Simulation summary

Calculations on ordered Mg$_{0.5}$Hg$_{0.5}$Se (space group Cm) with DFT (PBEsol) yield a volume of 27.5 Å³ per atom.
Calculations on nickel monoboride (NiB) (space group Pnma) with optPBE-vdW yield a volume of 8.2 Å³ per atom. In experiments on NiB (Cmcm), the volume is 8.02 Å³/atom (diffraction).
Calculations on LaBiIn$_2$O$_6$ (space group Pmn2$_1$) with DFT-LDA yield a volume of 13.6 Å³ per atom.
With r2SCAN meta-GGA, we obtain for PdAl$_4$Si (space group I4$_1$/amd) a volume of 17.4 Å³ per atom.
Calculations on La$_2$Ag$_4$AlCdIn$_2$ (space group P4mm) with vdW-DF3-opt1 yield a volume of 23.2 Å³ per atom.
Calculations on ordered HgS$_{0.4}$Te$_{0.6}$ (space group I$\bar{4}$m2) with r2SCAN meta-GGA yield a volume of 31.5 Å³ per atom.
With DFT (PBEsol), we obtain for CsLaTeS (space group P1) a volume of 36.7 Å³ per atom.
Calculations on Mg4Hf3ZrNi8 (space group I4/mmm) with r2SCAN meta-GGA yield a volume of 14.8 Å³ per atom.
Calculations on ordered MoS$_{0.5}$Te$_{0.25}$Se$_{1.25}$ (space group Pm) with rVV10 yield a volume of 21.3 Å³ per atom.
Calculations on AgAsS (space group Pnma) with PET-OMat-S (machine-learned potential) yield a volume of 24.1 Å³ per atom.
With PET-OMat-S (machine-learned potential), we obtain for zircon gadolinium vanadate a volume of 14.2 Å³ per atom. Experimentally, it has a volume of 13.63 Å³/atom (diffraction).
With PET-OMat-S (machine-learned potential), we obtain for NiCo2Pd (space group P3m1) a volume of 12.1 Å³ per atom.
With r2SCAN meta-GGA, we obtain for CdHg$_2$Zn$_3$Te$_6$ (space group Pmm2) a volume of 31.9 Å³ per atom.
Calculations on MnFeCo$_4$Ni$_4$ (space group Pmm2) with HISS (remark: doubtful: the cell isn't fully relaxed) yield a volume of 12.5 Å³ per atom.
With r2SCAN meta-GGA, we obtain for Pt$_2$PdGe (space group C2/m) a volume of 15.2 Å³ per atom.
Calculations on MgRhCoSi (space group F$\bar{4}$3m) with r2SCAN meta-GGA yield a volume of 12.3 Å³ per atom.